Compound; Space group; Case; Theory; Result; experiment
InGa2N3; Imm2; (100) biaxial strain, ε = +1%; DD-PBE0; computed lowest direct bandgap 1.442 eV; -
AgAlSe2; P-4m2; (001) biaxial strain, ε = -1.2%; DFT-HSE06; computed lowest direct bandgap 1.892 eV; unstrained AgAlSe2 (chalcopyrite, I-42d): band gap 2.55 eV
Cs2AgInCl6 double perovskite; Fm-3m; -; B1WC; computed lowest direct bandgap 2.224 eV; -
MgS2; Pa-3; -1% biaxial strain in the (001) plane; DFT-HSE06; computed lowest direct bandgap 3.724 eV; -
CdHfN2; R-3m; (0001) plane strained biaxially by +1.6%, remaining dimensions unchanged; DFT-HSE06; "computed lowest direct bandgap 3.129 eV; E_strained − E_unstrained 10.20 meV/atom; direction-averaged in-plane stress σip (positive for tension) 8.069 GPa"; -
Ca2GeO4; Ama2; -; PBE0; computed lowest direct bandgap 6.004 eV; -
RbNaMg2P2; P4mm; -; DD-RSH-CAM; computed lowest direct bandgap 2.258 eV; -
moganite (SiO2); C2/c; +1.5% biaxial strain in the (010) plane; DFT-HSE06; computed lowest direct bandgap 7.851 eV; unstrained SiO2 (P42/mnm): optical gap 8.75 eV (single crystal, 290 K, optical absorption threshold)